When paraelectric antimony sulfoiodide is calculated with MS2, the volume is 31.4 Å³/atom. In experiments on it, the volume is 29.49 Å³/atom (diffraction). When rock-salt europium sulfide is calculated with rVV10, the theoretical band gap is 0.00 eV. Experiment gives it a band gap of 1.65 eV (bulk). We ran CAM-B3LYP on perite BiClO2Pb (on the r2SCAN structure) and found that its theoretical band gap is 5.85 eV. When it is measured, the optical gap is 2.45 eV (at an unstated temperature, by diffuse reflectance, on a powder). When layered cesium antimony iodide is calculated with r2SCANh, the volume is 47.3 Å³/atom. Experimentally, it has a volume of 45.73 Å³/atom (diffraction). We ran rev-vdW-DF2 on diaspore (aluminum oxyhydroxide) (No. 62) and found that its volume is 7.5 Å³/atom. Experimentally, it has a volume of 7.38 Å³/atom (diffraction). We ran r2SCAN+U+rVV10 on tetragonal vanadyl molybdate (No. 85) and found that its volume is 12.7 Å³/atom. Experiment gives it a volume of 13.30 Å³/atom (diffraction). We ran DFT (PBEsol) on L12 FeNi3 (No. 221) and found that its bulk modulus is 225 GPa. When CuAl2-type iron digermanide is calculated with hybrid DFT (HSE06) (remark: in its own antiferromagnetic order), the magnetic moment is 0.00 μB/atom. When Ag2In2GeSe6 (Cc) is calculated with HSEsol, the formation energy is -0.46 eV/atom. When X2 phase yttrium orthosilicate is calculated with revPBE+D3, the formation energy is -3.36 eV/atom. In experiments on it, the formation enthalpy is -2868 kJ/mol (high-temperature drop solution calorimetry). When CuInTe2 (I-42d) is calculated with HSE06, corrected for spin-orbit coupling, the formation energy is -0.42 eV/atom. In the lab, it shows a formation enthalpy of -107.1 kJ/mol. We ran HSEsol on monoclinic Cs2P2Se6Sn (No. 14) and found that its theoretical least direct gap is 2.75 eV. In experiments on it, the band gap is 2.06 eV (monoclinic). We ran revTPSS on witherite (barium carbonate) (No. 62) and found that its volume is 15.4 Å³/atom. When BaCO3 (Pnma) is measured, the volume is 15.22 Å³/atom (diffraction). We ran PBE+D3 on NaCl-type calcium selenide and found that its bulk modulus is 53 GPa. Experiment gives it a bulk modulus of 51 GPa (equation of state). We ran DD-RSH-CAM on alpha-alumina (on the r2SCAN structure) and found that its theoretical band gap is 10.07 eV. When Al2O3 (R-3c) is measured, the band gap is 8.8 eV (α, direct). We ran BEEF-vdW on orthorhombic Au2V (No. 63) and found that its volume is 17.5 Å³/atom. In experiments on it, the volume is 15.93 Å³/atom (diffraction).